Y4Zn2S in C2/m
functional: r²SCAN
net magnetization: 0.00 μ_B/atom

Li2PdF4 in P21/c
functional: r2SCAN shifted to the HSE06 gap
n∞: 1.63
ε∞: 2.65
refractive index at 589 nm: 1.65
Δn (long-wavelength limit): 0.108
Δn at 589 nm: 0.120
Abbe value: 35

pyrite-type platinum diantimonide in Pa-3
functional: r²SCAN
mean Bader basin volume V_Bader of Pt: 22.8 Å^3
mean Bader basin volume V_Bader of Sb: 23.0 Å^3

CaAu2 in P63/mmc
functional: r²SCAN
mean atomic volume: 22.6 Å^3/atom
lab value: CaAu2 (Imma): volume = 21.88 Å³/atom (diffraction)

Ag2MgInTe4 in I-4
functional: r2SCAN+rVV10
dip position in the reflection spectrum: 420 nm
dip reflectivity R_dip: 21 %

LaBi2O4F in P4/mmm
functional: r²SCAN
ΔEf: -2.27 eV/atom

C20H34N4O8 in P-1
functional: r2SCAN+rVV10
distance between the nearest hydrogen and oxygen atoms: 0.98 angstrom
distance between the nearest hydrogen and nitrogen atoms: 1.02 angstrom
distance between the nearest carbon and hydrogen atoms: 1.08 angstrom
distance between the nearest carbon and oxygen atoms: 1.24 angstrom
smallest carbon–carbon separation d_min: 1.39 angstrom

Li2BaThBr8 in P2/m
functional: r2SCAN+rVV10
mean Bader basin volume V_Bader of Li: 4.2 Å^3
mean Bader basin volume V_Bader of Ba: 28.7 Å^3
mean Bader basin volume V_Bader of Th: 21.4 Å^3
mean Bader basin volume V_Bader of Br: 42.6 Å^3

CaTi2Ir3 in P4/mmm
functional: r²SCAN
Ti 3d PDOS per atom integrated over occupied states: 2.8
EF-referenced center of mass of the occupied Ti 3d partial DOS: -3.35 eV
Ir 5d PDOS per atom integrated over occupied states: 8.1
EF-referenced center of mass of the occupied Ir 5d partial DOS: -3.29 eV

Ti4GaSi7 in I-4m2
functional: r²SCAN
absorption cross section per unit volume of a small sphere in water from 400 to 700 nm: 9.4 μm²/μm³
absorption cross section per unit volume of a small sphere in water from 700 to 1350 nm: 3.8 μm²/μm³

CaPtIn in Pnma
functional: r²SCAN
absolute value of the nuclear quadrupole coupling constant of indium: 156 MHz
highest zero-field quadrupole resonance frequency of the In nuclei: 25.8 MHz

MnSbO2At in P21/m
functional: r2SCAN+rVV10
O 2p PDOS per atom integrated over occupied states: 5.1
centroid of the occupied O 2p PDOS (E_VBM = 0): -5.13 eV
At 6p PDOS per atom integrated over occupied states: 5.4
centroid of the occupied At 6p PDOS (E_VBM = 0): -1.91 eV